We ran r²SCAN on cubic lithium (Li) in No. 225 (+1.2% biaxial strain in the (110) plane) and found that its density of states within about 0.2 eV of the Fermi level is 0.455 states/eV per atom, its mean Fermi velocity is 8.825 10⁵ m/s, its Drude plasma energy (mean over directions) is 6.869 eV, its resistivity times mean free path, ρλ (mean over directions) is 9.728 10⁻¹⁶ Ω m², its energy relative to the unstrained cell is 0.356 meV/atom and its mean in-plane stress, positive in tension is 0.204 GPa. Experiment gives unstrained Li (Im-3m) a plasma energy of 6.4 eV (by fitting optical data). We ran TPSS on SiPt in Pmma and found that its density of states within about 0.2 eV of the Fermi level is 0.352 states/eV per atom. We ran LDA on fluorite-type niobium dihydride in No. 225 and found that its density of states within about 0.2 eV of the Fermi level is 0.321 states/eV per atom, its mean Fermi velocity is 5.465 10⁵ m/s, its shear modulus (Hill average) is 82.81 GPa, its Young's modulus (Hill average) is 218.3 GPa, its elastic constant C11 is 297.8 GPa and its elastic constant C12 is 151.4 GPa. When Ta in Im-3m (+1% biaxial strain in the (001) plane) is calculated with PBEsol, the density of states within about 0.2 eV of the Fermi level is 1.321 states/eV per atom, the mean Fermi velocity is 6.043 10⁵ m/s, the Drude plasma energy (mean over directions) is 8.996 eV, the Drude plasma energy (in the basal plane) is 8.906 eV, the Drude plasma energy (along c) is 9.172 eV and the resistivity times mean free path, ρλ (mean over directions) is 4.164 10⁻¹⁶ Ω m². In experiments on unstrained Ta (Im-3m), the plasma energy is 7.2 eV (295 K, Drude fit) and the plasma energy is 6.2 eV. When hexagonal close-packed osmium (-1.6% biaxial strain in the (0001) plane) is calculated with PBEsol, the density of states within about 0.2 eV of the Fermi level is 0.570 states/eV per atom, the mean Fermi velocity is 8.329 10⁵ m/s, the Drude plasma energy (mean over directions) is 8.909 eV, the Drude plasma energy (in the basal plane) is 8.490 eV, the Drude plasma energy (along c) is 9.693 eV and the resistivity times mean free path, ρλ (mean over directions) is 5.324 10⁻¹⁶ Ω m². When Be in P63/mmc is calculated with AM05, the density of states within about 0.2 eV of the Fermi level is 0.076 states/eV per atom, the Drude plasma energy (mean over directions) is 5.824 eV, the Drude plasma energy (in the basal plane) is 6.221 eV, the Drude plasma energy (along c) is 4.936 eV, the resistivity times mean free path, ρλ (mean over directions) is 18.28 10⁻¹⁶ Ω m² and the resistivity times mean free path, ρλ (in the basal plane) is 16.41 10⁻¹⁶ Ω m². When B1 yttrium antimonide is calculated with PBE, the density of states within about 0.2 eV of the Fermi level is 0.143 states/eV per atom. We ran r²SCAN on tetragonal sodium zinc antimonide (NaZnSb) in No. 129 (at 3 GPa) and found that its density of states within about 0.2 eV of the Fermi level is 0.054 states/eV per atom.